{"compound": "Hf2Ga", "space_group": "I4/mcm", "method": "DFT (PBEsol)", "average volume per atom [Å3/atom]": 19, "observed": "volume 19.74 Å³/atom (diffraction)"}
{"compound": "rhombohedral aluminium carbide", "space_group": "R-3m", "system": "-1% isotropic strain within the (0001) plane", "method": "PBEsol on HSE06 bands with spin–orbit coupling", "μ_n (directional avg., T = 300 K) [cm²/(V s)]": 310.9, "directionally averaged electron mobility in the plane of the applied strain at T = 300 K [cm²/(V s)]": 367.4, "electron mobility perpendicular to the strained plane at 300 K [cm²/(V s)]": 197.9, "Tr(μ_h)/3 at T = 300 K [cm²/(V s)]": 23.15, "hole mobility at 300 K averaged over directions in the strained plane [cm²/(V s)]": 29.59, "out-of-plane hole mobility at 300 K (normal to the strain plane) [cm²/(V s)]": 10.27}